Computed values

| compound | symmetry | method | average volume per atom [Å³/atom] | measured |
|---|---|---|---|---|
| Sn3Hg8Ba3 | C2/m | r²SCAN | 29.1 | - |
| Ta3MnRu4 | Pmmm | r²SCAN | 15.3 | - |
| Dy2Sn2O7 | Fd-3m | r²SCAN | 12.7 | - |
| TcScGe2 | Immm | r²SCAN | 16.6 | - |
| C40 NbSi2 | P6222 | DFT-LDA | 14.2 | volume = 14.60 Å³/atom (diffraction) |
| GaRhSc2 | Fm-3m | r²SCAN | 17.7 | - |
| V2TiSe4 | C2/m | r²SCAN | 19.8 | - |
| MgBi2O4 | C2/m | r2SCAN+rVV10 | 14.7 | - |
| GdYPt | Pnma | r²SCAN | 25.4 | - |
| AlHg2AgS4 | Pmn21 | HSE | 23.6 | - |
| Mo31O48Se | R3 | r2SCAN+U | 12.1 | - |
| Co3FeS8 | R-3 | r²SCAN | 13.8 | - |